Simulation summary

r2SCAN run on Hf2CSe (space group P63/mmc) finished: total magnetic moment per atom = 0.00 μ_B/atom
r²SCAN+rVV10 run on PdSeBr2 (space group P-1) finished: volume per atom = 25.4 Å³/atom
HSE06 run on spinel ZnSc2S4 finished: calculated direct band gap = 1.59 eV, crystal density = 3.25 g/cm³, energy relative to the most stable decomposition products = 0 meV per atom; vs experiment: band gap = 2.07 eV (powder, diffuse reflectance)
linear response in PBEsol run on ThZrSb (space group I4/mmm) finished: electron-phonon coupling parameter λel-ph = 0.30
r2SCAN run on SrTl5 (space group P-62m) finished: hyperbolic bandwidth = 0.00 eV, chroma C* = 2, perceptual lightness L* = 91, CIELAB a* = 0.00, b* = 2, smallest eigenvalue of the plasma frequency tensor = 4.89 eV
r2SCAN run on HAsO2 (space group Pc) finished: volume per atom = 13.5 Å³/atom
r2SCAN run on LiCN (space group Pmmn) finished: volume per atom = 11.9 Å³/atom; vs experiment: LiCN (Pnma): volume = 17.69 Å³/atom (diffraction)
r²SCAN+rVV10 run on NaRhTe2 (space group R-3m) finished: total magnetic moment per atom = 0.00 μ_B/atom